First-principles data

When manganese oxide (MnO) (space group P42/mmc, #131) is calculated with PBEsol (remark: not the ground state), the volume is 11 Å³/atom. Experimentally, MnO (Fm-3m) has a volume of 10.97 Å³/atom (diffraction). We ran PET-MAD-S 1.6 (machine-learned potential) on intermetallic Ba3Hf3Al2 (space group P-4m2, #115) (at 3 GPa) and found that its volume is 27 Å³/atom. When CdSnSb2 (space group P3m1) (+1% uniaxial strain along [0001]) is calculated with PBE+rVV10L, the volume is 36 Å³/atom. When chromium arsenide (CrAs) (space group P63/mmc, #194) is calculated with PET-OMat-S (machine-learned potential), the volume is 16 Å³/atom. As measured, CrAs (Pnma) has a volume of 15.57 Å³/atom (diffraction).